Calculated properties

Co4GeRu4Si3 (space group Pm, monoclinic); r2SCAN; mean distance from the Ru site to its 13 nearest neighbours 2.656 Å
Se2Te2Y3 (space group C2/m, monoclinic); r2SCAN+rVV10; volume 29.2 Å³/atom
AlInIr2Mg2Ti2 (space group P-4m2, tetragonal), under biaxial strain of -0.5% in the (001) plane; HSEsol; calculated band gap 1.20 eV
AgF4La (space group P4/mmm, tetragonal); HSE06; formation energy -3.27 eV/atom
Br2FHPb2 (space group P-4m2, tetragonal); r2SCANh; volume 22.1 Å³/atom
AgBi2CuO2S2 (space group P-4m2, tetragonal); evGW0@r2SCAN; calculated band gap 1.16 eV
Br3InK (space group R3, rhombohedral); PBEsol; formation energy -1.30 eV/atom
As3Fe2Pt2SbZr4 (space group C2, monoclinic), under biaxial strain of -4.5% in the (100) plane; r2SCAN; longest distance from As to its first shell of neighbours 3.133 Å; strain normal to the (100) plane 4.457 %
xenon (space group Im-3m, cubic), under an applied pressure of 1.5 GPa; r2SCAN+D3(BJ); onset of strong absorption (10 per μm) 7.869 eV; reflectance at 589 nm 6.323 %; refractive index at 589 nm 1.672; extinction coefficient at 589 nm 0.000; refractive index at 193 nm 1.966; extinction coefficient at 193 nm 0.000; vs measured: Xe (solid, Fm-3m) at ambient pressure: refractive index 1.485 (at 589 nm, 80 K)
B6Ta5Zr (space group C2/m, monoclinic), under biaxial strain of +2% in the (001) plane; r2SCAN; volume 12.8 Å³/atom
Cd4Hg2SSeTe4 (space group C222, orthorhombic), under biaxial strain of +1% in the (001) plane; Stillinger-Weber (force field); volume 31.5 Å³/atom
Co2HgRhSc4 (space group R-3m, rhombohedral); PET-OMat-S (machine-learned potential); bulk modulus 104 GPa
Cu2S2SnTe (space group Imm2, orthorhombic); WC; formation energy -0.21 eV/atom
ZnO (space group R3m); PET-OMat-S (machine-learned potential); volume 12.4 Å³/atom; vs measured: ZnO (P63mc): volume 11.90 Å³/atom (293 K, diffraction)
Hf2NTl (space group R3m, rhombohedral); r2SCAN; volume 16.9 Å³/atom
ramsdellite titanium dioxide; HSE06; mean electron effective mass 2.37 m_e; vs measured: TiO2 (anatase, I41/amd): electron mass 1 m_e (smallest effective mass, slightly oxygen-deficient)
Nb2Ti2BiSb (space group I4mm); PBEsol (remark: without LO-TO splitting); highest zone-center phonon frequency 283 cm-1
MnO8Zn6 (space group Fm-3m, cubic); vdW-DF2; hole mass (harmonic mean over directions) 0.952 m_e; largest spin moment on one atom 2.693 μB
Fe2ReSi3 (space group Cmmm, orthorhombic); PBEsol+SOC; net magnetic moment 0.55 μB/atom
AgMoNi2 (space group P4/mmm, tetragonal); PET-OMat-S (machine-learned potential); lowest optical phonon at the zone centre (negative if imaginary) 97.70 cm⁻¹
iron monoaluminide (space group Pm-3m, cubic), +3% [001]/[110] shear strain; PBEsol; density of states within about 0.2 eV of the Fermi level 1.107 states/eV per atom; mean Fermi velocity 3.133 10⁵ m/s; spin polarisation near the Fermi level -72.46 %; largest spin moment on one atom 0.705 μB; energy relative to the unstrained cell 4.850 meV/atom; shear stress 4.537 GPa; vs measured: unstrained FeAl (Pm-3m): ordered moment 0 μB (for Fe)
F3In2P3Sc2 (space group C2, monoclinic); GW (G₀W₀@PBE); calculated smallest direct gap 1.377 eV
Co2PdSe4 (space group P1, triclinic), ordered variant in P1; PBEsol; formation energy -0.31 eV/atom
Al2Hg4Y3 (space group C2/m, monoclinic); HISS; volume 23.0 Å³/atom